DFT results

formula  symmetry  case  experiment  method  result
YbF2  Fm-3m  -  density = 7.985 g/cm³ (293 K)  PBE  density 7.79 g cm⁻³; cohesive energy 5.00 eV/atom; DOS at EF 0.65 per eV per atom
cubic europium titanate  -  -  volume = 11.91 Å³/atom (diffraction)  PBE  atomic volume 12 Å^3/atom
Cr2Ba2N5  C2/c, monoclinic  -  -  the learned potential PET-OMATPES (at r2SCAN's structures)  energy of formation ΔEf from a machine-learned interatomic potential -1.054 eV/atom; MLIP energy relative to the mixture or to the other trial -48 meV per atom; ML-potential pressure P at the DFT lattice parameters 0.4 GPa
TbPtGe  Pnma  -  -  PBE  B0 120 GPa
AgNO3  P21/m  -  AgNO3 (orthorhombic, Pbca): density = 4.35 g/cm³  r²SCAN  density 4.38 g cm⁻³; formation energy with respect to competing phases 12 meV per atom; cohesive energy 3.52 eV/atom
Mn2TlTe2  I4/mmm, tetragonal  -  -  r²SCAN  enthalpy of formation -0.4 eV/atom
Bi3Sn3Pt2  R-3, rhombohedral  -  -  r²SCAN  B0 78 GPa
CoW2B2  P4/mbm, tetragonal  -  CoW2B2 (Immm): volume = 10.26 Å³/atom (diffraction)  r²SCAN  atomic volume 10 Å^3/atom
CoKO2  P4/nmm, tetragonal  -  -  r2SCAN+U  enthalpy of formation -1.4 eV/atom
potassium ferrate(V)  I-42m, tetragonal  -  K3FeO4 (Pnma): volume = 17.15 Å³/atom (diffraction)  r2SCAN+rVV10  atomic volume 18 Å^3/atom
Ni4Ta6C5  P4/mmm, tetragonal  no spin  -  r²SCAN  atomic volume 12 Å^3/atom
magnesium thiogallate  I-4, tetragonal  -  -  r2SCAN+rVV10  computed VBM–CBM gap 3.4 eV
EuTlSe2  R-3m, rhombohedral  -  -  r2SCAN+rVV10  magnetization M 0.0 μB/atom
Ti3SbH  Pm-3m, cubic  -  -  PBEsol  enthalpy of formation -0.5 eV/atom
CdBaS2  Pnma, orthorhombic  -  volume = 26.38 Å³/atom (diffraction)  r2SCAN+rVV10  atomic volume 26 Å^3/atom
ZnSrSb2  Pnma, orthorhombic  -  -  PBE  density 5.78 g cm⁻³; formation energy with respect to competing phases -9 meV per atom; cohesive energy 2.59 eV/atom; DOS at EF 0.08 per eV per atom
FeCdO3  Pnma, orthorhombic  -  -  r2SCAN+U  maximum on-site magnetic moment 3.52 Bohr magnetons; μ0M 0.88 T; abs(P(EF)) 100 %; energetic preference for ferromagnetism over the lowest-lying alternative ordering 15 meV per magnetic atom
NaMnO2  Pmmn  -  -  HSE06  magnetization M 0.0 μB/atom
CrAlF6  Fm-3m, cubic  -  -  r2SCAN+U+rVV10  atomic volume 13 Å^3/atom
Zr2NiIn8  P4/mmm  -  -  r²SCAN  B0 85 GPa
elpasolite GaKRb2F6  -  -  -  HSE06  computed VBM–CBM gap 8.3 eV
UPtAs  P63/mmc  -  -  r²SCAN  density 13.26 g cm⁻³; formation energy with respect to competing phases -7 meV per atom; cohesive energy 5.67 eV/atom; DOS at EF 0.26 per eV per atom
S2O3F2  P1, triclinic  -  -  r2SCAN+D4  density 2.04 g cm⁻³
BaMg5Sb4  R3m  -  -  HSEsol  atomic volume 30 Å^3/atom